First-principles data

Meep, on r2SCAN run on Hf2N3Zr2 [C2/m, monoclinic] finished: WGP extinction ratio at 365 nm = 20.4 dB, TM transmittance of the wire-grid polarizer at 365 nm = 64 %
r2SCAN+rVV10 run on AsSSn [P-1, triclinic] finished: total magnetic moment per atom = 0.00 Bohr magnetons per atom
HSE run on Cd2Se3Zn [Imm2, orthorhombic] finished: calculated smallest valence-to-conduction band separation at the same k-point = 1.71 eV [experiment: Cd2Se3Zn (alloy, P63mc): band gap 1.99 eV (295 K, photoluminescence)]
r²SCAN run on CoFeZr [Imma, orthorhombic], (001)-oriented surface finished: γ_surf = 2.38 J m-2
HSE run on O3SnZr [R-3, rhombohedral] finished: calculated Eg = 2.94 eV
r²SCAN run on ErMnNi4 [F-43m, cubic] finished: ratio of the second-largest to the largest principal plasma energy = 1, solar absorptance of a flat surface = 35 %, luminous transmittance in daylight (10 nm film) = 24 %, localised surface plasmon Q factor (−ε1/ε2) for 800 nm light = 0.162, spectral reflectance at 800 nm = 66 %, difference in %R between polarizations (λ = 800 nm) = 0 points
r2SCAN+U run on Ba4Cu2O7 [C2/m, monoclinic] finished: total magnetic moment per atom = 0.00 Bohr magnetons per atom
HSE run on O8Pb3V2 [C2, monoclinic] finished: total magnetic moment per atom = 0.00 Bohr magnetons per atom
r2SCAN with the coupling to phonons run on RuZr3 [P4/mmm, tetragonal] finished: r2SCAN electronic specific heat coefficient γ, including any spin-orbit correction = 12.87 mJ/(mol K²)
r²SCAN run on CdPt2Zn [P4/mmm, tetragonal] finished: total magnetic moment per atom = 0.00 Bohr magnetons per atom
r²SCAN run on aragonite CCaO3 finished: modulus of rigidity = 39 GPa, elastic modulus = 99 GPa [experiment: shear modulus 38.8 GPa (aragonite, isotropic polycrystalline average), Young's modulus 92.6 GPa (aragonite)]
r2SCAN+U run on Cr4MgMnO8 [F-43m, cubic], (311)-oriented surface (remark: may be polar) finished: γ_surf = 1.96 J m-2
r²SCAN run on Fe6Ge2B [P-62m] finished: density = 7.97 g/cc, decomposition energy (negative if stable) = 22 meV/atom, E_coh = 4.76 eV atom⁻¹, density of states at the Fermi energy = 0.51 per eV per atom
r²SCAN run on TiGaGe [Cmcm], (131) surface finished: γ_surf = 1.32 J m-2
r²SCAN run on CsCl-type TaW finished: E_f = -0.10 eV atom⁻¹
r2SCAN+rVV10 run on CdAlSbTe [Pmn21] finished: Debye-averaged speed of sound = 2.25 km/s, longitudinal sound velocity along the fastest direction = 4.13 km/s, min. single-crystal sound speed (all directions) = 1.53 km/s, Zac (polycrystalline) = 19.8 MRayl, κ_min (Cahill, 300 K) = 0.43 W m-1 K-1